DFT results

Crystal, Space group, measured, Method, Remark, Result
Pd3TiLa2Sb4, "P-4m2, #115", -, r²SCAN, -, net moment 0.2 μB per atom
Sr2Bi2Te5, P-3m1, -, r²SCAN+rVV10, -, hydrostatic bulk modulus 31.9 GPa
NiAs-type CrSb, -, -, r²SCAN, -, elastic constant (C11) 136 GPa; elastic constant (C12) 57.8 GPa; elastic constant (C13) 48.8 GPa; elastic constant (C33) 112 GPa; elastic constant (C44) 70.8 GPa
Mg4In4Sn5, I4/m, -, r²SCAN, elastically unstable, density 5.96 g/cm³
Sr2Ir3PdAs4, P-4m2, -, r²SCAN, -, shear modulus 39.1 GPa; Young's modulus 106 GPa; Poisson ratio 0.36; density 10.1 g/cm³; hydrostatic bulk modulus 127 GPa; universal anisotropy index 1.1
TlNaRb2F6, "C2/m, #12", -, r²SCAN, -, "electrons per atom (filled shells, F 2p) 5.7; band centre from the valence band top (filled shells, F 2p) -1.02 eV"
Ta2ZrScC4, "I4/mmm, #139", -, r²SCAN, -, energy of formation -0.8 eV per atom
SnAl3RuNi4La6, "P-6m2, #187", -, r²SCAN, -, quadrupole coupling size (Al) 3.89 MHz; highest NQR line (Al) 1.15 MHz; field gradient Vzz (Sn) 10.7 ×10²¹ V/m²; field gradient's asymmetry (Sn) 0.00
Sn4Sc3Ca2, "P2_1/c, #14", -, r²SCAN, -, plasma frequency 0.89 eV; rms Fermi velocity 1.72 ×10⁵ m/s; resistivity times mean free path 122 ×10⁻¹⁶ Ω m²; lowest plasma frequency 0.67 eV; highest plasma frequency 1.06 eV; resistivity times mean free path along best axis 93.4 ×10⁻¹⁶ Ω m²
W5Ta3, "Im-3m, #229", -, r²SCAN, -, elastic constant (C11) 444 GPa; elastic constant (C12) 192 GPa; elastic constant (C44) 89.3 GPa
Ga3Y2, "Fdd2, #43", -, r²SCAN, -, states at the Fermi level per eV per atom of its element (Y 4d) 0.99; states at the Fermi level per eV per atom of its element (Ga 4s) 0.034; states at the Fermi level per eV per atom of its element (Ga 4p) 0.29
HfTcFeSb, F-43m, -, r²SCAN, -, mean electron mass 2.40 electron masses
Sr3Ag4Sn4, Immm, -, r²SCAN, -, resistivity times mean free path along worst axis 48.3 ×10⁻¹⁶ Ω m²
S4I2O15, "P1, #1", -, r²SCAN+rVV10, -, elastic constant (C11) 27.6 GPa; elastic constant (C12) 15.5 GPa; elastic constant (C13) 15.4 GPa; elastic constant (C22) 70.9 GPa; elastic constant (C23) 19.6 GPa; elastic constant (C33) 36.7 GPa
YErTl2Se4, "P2/m, #10", -, r²SCAN+rVV10, 4f levels left out, energy above hull 0.0 meV/atom; density 7.21 g/cm³; formation energy with spin-orbit coupling -1.571 eV/atom
Zn2PdY, "Cmcm, #63", -, r²SCAN, -, volume 18 Å³ per atom
NbSc5N6, "C2/m, #12", -, r²SCAN, -, interband ε2 (0.5 eV) 9.7; interband ε2 (0.75 eV) 3.0; interband ε2 (1 eV) 3.4; interband ε2 (1.25 eV) 2.4; interband ε2 (1.5 eV) 1.8; interband ε2 (2 eV) 1.5
NbGaO4, "I4_1md, #109", -, r²SCAN, -, energy of formation -2.5 eV per atom
AuPtF6, "C2/c, #15", -, r²SCAN, -, magnetisation 0.097 T
Y5GeSe4, "Immm, #71", -, r²SCAN, -, width of hyperbolic range 0.00 eV; mean interband ε2 from 800 to 2500 nm 5.6
AuAg2Mg, "F-43m, #216", -, r²SCAN, -, mean Bader charge (Mg) 1.61 e; mean Bader charge (Ag) -0.25 e; mean Bader charge (Au) -1.12 e
KZn2(BO3)Br2, R32, optical gap 5.93 eV (UV absorption), HSE, -, calculated band gap 5.4 eV
IrNiVTa, "Pmmm, #47", -, r²SCAN, -, states at the Fermi level 0.57 per eV per atom
V3Mo2Ru, P4/mmm, -, r²SCAN, -, plasma frequency 6.11 eV; rms Fermi velocity 5.67 ×10⁵ m/s; resistivity times mean free path 7.87 ×10⁻¹⁶ Ω m²; lowest plasma frequency 5.60 eV; highest plasma frequency 6.35 eV; resistivity times mean free path along best axis 7.44 ×10⁻¹⁶ Ω m²
ZrPoO, P4/nmm, -, r²SCAN+rVV10, -, mean electron mass 1.30 electron masses
CuBaN, "C2/c, #15", -, r²SCAN, -, sunlight absorbed by an opaque piece 71 %; daylight through a 10 nm film 51 %; width of hyperbolic range 0.00 eV; mean interband ε2 from 800 to 2500 nm 3.2
Mg2ScLa3, "P4/mmm, #123", -, r²SCAN, -, net moment 0.0 μB per atom
Ti3Fe2Zn, P4/mmm, -, r²SCAN, -, nearest neighbours (Ti–Fe) 2.55 Å; nearest neighbours (Ti–Zn) 2.72 Å
CdCaRb2Br6, "P2_1/c, #14", -, r²SCAN+rVV10 shifted to the HSE06 gap, -, onset of direct absorption at 1 per μm 4.70 eV; calculated onset above band gap 0.13 eV; onset of direct absorption at 10 per μm 5.04 eV; direct absorption at 589 nm 0.00 per μm; efficiency of an ideal solar cell 0.5 μm thick by direct absorption 0.0 %
H-type La2Si2O7, -, -, r²SCAN, -, elastic constant (C11) 206 GPa; elastic constant (C12) 82.2 GPa; elastic constant (C13) 93.7 GPa; elastic constant (C22) 219 GPa; elastic constant (C23) 79.1 GPa; elastic constant (C33) 196 GPa
V3O5F, Pm, -, r²SCAN+U, -, effective density of valence states at 300 K 1.7e+20 per cm³; distance to the next valence band of its spin 0.10 eV; distance to the valence top of the other spin 1.73 eV
Bi2MgSrNa2, "Pmc2_1, #26", -, r²SCAN+rVV10, -, electron mass (along c) 0.061 m_e; electron mass (along a) 0.074 m_e; electron mass (along b) 0.079 m_e